Simulation summary

rubidium technetium fluoride (RbTcF₅) (P4/mmm, no. 123) by r2SCAN+rVV10 => volume 18.1 Å³/atom
Cu(OH)Cl (P21) by r2SCAN+rVV10 => volume 13.3 Å³/atom [experiment: Cu(OH)Cl (P21/c): volume = 12.85 Å³/atom (diffraction)]
elpasolite Rb₂KBiF₆ by PBE => volume 22.5 Å³/atom [experiment: volume = 20.56 Å³/atom (diffraction)]
CuCrBr5 (C2/m) by r2SCAN+rVV10 => volume 25.7 Å³/atom
GdNbVN4 (Amm2) by r2SCAN => volume 11.1 Å³/atom
YSb₃F₁₂ (R3m, no. 160) by r2SCAN+D3 => volume 17.5 Å³/atom
Cu2HfCl4F2 (Fmmm) by r2SCAN+rVV10 => volume 22.8 Å³/atom
potassium thallium gallium oxide (KTlGa₂O₄) (R3̄, no. 148) by r2SCAN => volume 15.5 Å³/atom